DFT results

HISS predicts that orthorhombic MoNb3CN2 (No. 44) has a volume of 11.5 Å³/atom. r2SCAN meta-GGA predicts that trigonal ZnLiNaSe2 (No. 156) has a volume of 20.9 Å³/atom. r2SCAN meta-GGA gives cubic Co4N (No. 221) (+1% uniaxial strain along [111]) a density of states within about 0.2 eV of the Fermi level of 0.897 states/eV per atom, a spin polarisation near the Fermi level of -77.73 %, a largest spin moment on one atom of 2.102 μB, an energy relative to the unstrained cell of -0.231 meV/atom and a uniaxial stress, positive in tension of 0.765 GPa. Experiment gives Co4N (Pm-3m) an ordered moment of 1.75 μB (film, for Co, 17 K, polarised neutron reflectivity at 0.5 T). DFT (PBEsol) predicts that monoclinic BiYK2Se4 (No. 10) has an elastic Debye temperature of 229.8 K. MACE-MPA-0 (machine-learned potential) predicts that GdGa3O6 (R3) has a bulk modulus of 156 GPa. DFT (PBEsol) gives tetragonal Zn2Pt3Mo (No. 123) a bulk modulus of 226 GPa. MS2 gives tetragonal MgHf5 (No. 123) a density of states within about 0.2 eV of the Fermi level of 1.039 states/eV per atom. MACE-MPA-0 (machine-learned potential) predicts that tetragonal SnMg4Te5 (No. 139) has an elastic constant C44 of 20.87 GPa, a Poisson's ratio (Hill average) of 0.250, a longitudinal speed of sound in a polycrystal of 3.742 km/s, a transverse speed of sound in a polycrystal of 2.160 km/s and an elastic Debye temperature of 234.9 K. DFT (PBEsol) gives NaBaLaBr6 (P3) (remark: doubtful) a hole mass (harmonic mean over directions) of 0.810 m_e. r2SCAN meta-GGA gives Al3PAs2 (Imm2) a volume of 22.0 Å³/atom. PET-MAD-S 1.6 (machine-learned potential) predicts that NaHfS2 (R-3m) has a shear modulus (Hill average) of 38.13 GPa, a Young's modulus (Hill average) of 94.93 GPa, an elastic constant C11 of 132.4 GPa, an elastic constant C12 of 34.27 GPa, an elastic constant C13 of 36.13 GPa and an elastic constant C33 of 89.09 GPa. HSE06 hybrid DFT predicts that triclinic Tl2SeSO5 (No. 1) (on the lattice of Cs2SeSO5) (remark: without LO-TO splitting) has a top optical phonon of 1106 cm-1. r2SCAN meta-GGA predicts that CdS (P63mc) (at 1.5 GPa) has a lowest optical phonon at the zone centre (negative if imaginary) of 10.17 cm⁻¹. Stillinger-Weber (force field) gives trigonal Zn3HgS3Se (No. 156) a bulk modulus of 82 GPa. r2SCAN meta-GGA predicts that Au2CrO2 (P-3m1) has a net moment of 0.54 μB/atom. DFT (PBEsol) gives orthorhombic AlAgTaTi (No. 47) (remark: doubtful: it relaxed to a cell whose proportions differ from the given one's by over 8%) a lowest optical phonon at the zone centre (negative if imaginary) of 119.2 cm⁻¹.